DFT results

ordered Sn0.5Ge2.5N4 [R-3m, No. 166], uniaxially strained by -1% along [1-100] by PBEsol → hole conductivity effective mass (directional harmonic mean) 0.776 m_0
TiZrS2Se2 [P3m1, No. 156] by PBE+D3(BJ) → D_calc 4.732 g cm⁻³, mean nearest-neighbour distance 2.527 Å, a 3.558 Å, unit cell dimension c 11.56 Å, ⟨dNN⟩ (Zr site, 6-fold coordination) 2.596 Å
ordered PdSe0.75S1.25 [R3, No. 146], biaxial ε∥ = -0.8%, (0001) plane by PBE → density of electronic states g(E) within roughly 0.4 eV on either side of the Fermi level 0.599 states/eV per atom, E_strained − E_unstrained 0.899 meV/atom, direction-averaged in-plane stress σip (positive for tension) -0.956 GPa
rutile germanium dioxide by RPBE+D3 → calculated Eg^dir 1.083 eV; vs experimental value: optical gap 5.35 eV (rutile, direct-allowed transition)
half-Heusler ScPdSb by PBEsol → calculated electronic band gap 0.29 eV; vs experimental value: band gap 0.23 eV
K3Na3CoO4 [P6_3mc, No. 186] by PBE+U → net spin moment 0.27 μB/atom
HfTiSn2O8 [P3m1, No. 156], uniaxially strained by +0.5% along [0001] by PBEsol → cell volume per atom 28.4 Å³/atom
Ta3Mo5 [Pmmm, No. 47] by EAM (force field) → cell volume per atom 16.4 Å³/atom
HfSnS4 [Pmmn, No. 59] by PBEsol (remark: doubtful) → electron effective mass 0.28 m_0
sodium cobalt oxide [C2/m, No. 12] by MACE-MPA-0 (machine-learned potential) (remark: doubtful: it relaxed to a cell whose proportions differ from the given one's by over 8%) → minimum optical phonon frequency ω_min at the Γ point (imaginary modes negative) 159.6 cm^-1
HfTi2Si2 [I4/mmm, No. 139], lattice parameters set to HfNi2Si2 values by r²SCAN+rVV10 → calculated electronic band gap 0.00 eV
Hf4Al2CN [P-3m1, No. 164], biaxial ε∥ = -2.4%, (0001) plane by PBE → density of electronic states g(E) within roughly 0.2 eV on either side of the Fermi level 0.344 states/eV per atom, direction-averaged in-plane stress σip (positive for tension) -7.440 GPa